Calculated properties

alpha-BeCl2 in Ibam, +2% biaxial strain in the (100) plane, other dimensions held by r²SCAN+D3(BJ) → directionally averaged hole effective mass (harmonic mean) 2.954 m_e, strain energy per atom 2.658 meV atom⁻¹, mean biaxial stress (tension positive) 0.940 GPa
C, sheet, +4% uniaxial strain in its plane, at right angles to a shortest lattice vector by AM05 → lowest optical phonon frequency at Γ (imaginary shown as negative) 877.3 cm-1
Tb$_3$Fe$_2$Pd$_2$Pb$_4$ in Immm by PBE → ΔE$_f$ -0.16 eV/atom
Cu$_5$NiSn$_2$ in Pm, -0.8% strain applied along the [001] axis by PBEsol → V/N 13.5 A^3/atom
tetragonal PbSiS₄ in I-4, at 6 GPa by rev-vdW-DF2 (remark: doubtful: the gap is so narrow that the bands may be inverted) → directionally averaged hole effective mass (harmonic mean) 1.188 m_e
Sn$_3$Pb$_3$SeS$_2$Te$_3$ in Cm by rev-vdW-DF2 (remark: doubtful: the gap is so narrow that the bands may be inverted) → average electron effective mass 0.13 m_e
α-CTa$_2$ by PBEsol (remark: doubtful) → direction-averaged Drude plasma frequency 3.594 eV, Drude plasma frequency for light polarized in the basal plane 3.499 eV
BaSrTi$_2$O$_6$ in P4/mmm by r2SCAN → theoretical direct gap E$_g$,dir 2.278 eV [observed: BaSrTi2O6 (alloy, Pm-3m): smallest direct gap = 3.96 eV (film, optical transmittance)]
Tl2PBr in P4/mmm, on the lattice of Sc2PBr by r²SCAN+rVV10 → N(E) within ~0.2 eV of E$_F$ 0.289 states/eV per atom, average band velocity magnitude at E$_F$ 8.554 10⁵ m/s
AlB$_5$N$_6$ in Amm2, P = 1 GPa by rev-vdW-DF2 → cell length a 6.263 Å, b 2.592 Å, unit-cell parameter c 13.76 Å, calculated density 2.454 g/cm^3, mean nearest-neighbor separation 1.476 Å, shortest B–X distance (X in the first shell) 1.377 Å
CdZnS2 in P3m1, +2.4% biaxial strain in the (0001) plane by PBE → cell length a 4.098 Å, unit-cell parameter c 6.509 Å, calculated density 4.244 g/cm^3, mean nearest-neighbor separation 2.428 Å, shortest Zn–X distance (X in the first shell) 2.357 Å, longest Zn bond length in the first coordination shell 2.460 Å
Sn2Si3C2Ge3 in R3m by PBE → N(E) within ~0.2 eV of E$_F$ 0.096 states/eV per atom
ScGa$_2$AlO$_6$ in R3 by MACE-MPA-0+D3(BJ) (machine-learned potential) → V/N 9.9 A^3/atom
Mg2SSe in P3m1 by PBE → V/N 24.9 A^3/atom
BiSb$_3$Se$_3$Te$_3$ in R3m, -1.6% strain applied along the [100] axis by PBE+D3(BJ) (remark: doubtful: the gap is so narrow that the bands may be inverted) → average electron effective mass 0.10 m_e
NaGaTe2 in I4/mcm by HSE06@PBE → theoretical direct gap E$_g$,dir 0.842 eV
InAlAsSb in Pm by SevenNet-0 (machine-learned potential) → lowest optical phonon frequency at Γ (imaginary shown as negative) 46.07 cm-1
InGaSe2, sheet by PBE+D3 (remark: without LO-TO splitting) → maximum zone-center phonon frequency (no LO-TO splitting) 262 cm-1
BaPbTiO$_4$ in I4mm by GW (G0W0@PBE) → theoretical bandgap energy 3.14 eV
TaWCN in Pmm2, +3% [001] uniaxial strain, lateral dimensions fixed by rev-vdW-DF2 → N(E) within ~0.2 eV of E$_F$ 0.096 states/eV per atom, strain energy per atom 19.20 meV atom⁻¹, σ$_{uniaxial}$ (tensile > 0) 18.67 GPa
Sr$_2$AlBiO$_6$ in Fm$\bar{3}$m by HSE06@PBE → theoretical direct gap E$_g$,dir 1.937 eV
IrCu$_6$Al in R$\bar{3}$m by rSCAN (remark: doubtful: it includes the strain energy of another functional's geometry) → ΔE$_f$ 0.01 eV/atom
In$_4$GaSb$_5$ in R3m, -0.5% strain applied along the [11$\bar{2}$0] axis by PET-OMAD-S (machine-learned potential) → strain energy per atom 0.132 meV atom⁻¹, σ$_{uniaxial}$ (tensile > 0) -0.267 GPa
TiSnS$_4$ in Imma, +1% strain applied along the [010] axis by SevenNet-l3i5 (machine-learned potential) → strain energy per atom 0.335 meV atom⁻¹, σ$_{uniaxial}$ (tensile > 0) 0.469 GPa